Computed values

Sr2ScAsO6 (I4/m) by DFT (PBEsol) → optical permittivity ε_opt 4.42, lowest optical phonon frequency ω_opt(Γ) 17 cm^-1, maximum phonon frequency ω_max at Γ (with NAC) 791 cm^-1, mean infrared-active phonon frequency 190 cm^-1
Rb2At6IBr (P1) by DFT (r2SCAN) → optical permittivity ε_opt 5.05
silver indium tin sulfide AgInSn2S4 (C2/m) by DFT (r2SCAN) → optical permittivity ε_opt 11.05
BiB3O6 (C2) by hybrid DFT (HSE06) → optical permittivity ε_opt 2.50, lowest optical phonon frequency ω_opt(Γ) 20 cm^-1, maximum phonon frequency ω_max at Γ (with NAC) 1538 cm^-1; vs experiment: BiB3O6 (monoclinic, C2): electronic permittivity = 2.9 (single crystal, along b, 300 K, polarized IR reflectivity)
KAsF6 (R-3) by DFT (r2SCAN) → optical permittivity ε_opt 1.91
ruthenium osmium germanide RuOsGe3 (Pbcn) by DFT (r2SCAN) → optical permittivity ε_opt 21.60
lithium lead bromide LiPb2Br5 (I4/mcm) by DFT (r2SCAN) → optical permittivity ε_opt 4.28
HgSbAsS4 (P1) by DFT (r2SCAN) → optical permittivity ε_opt 7.89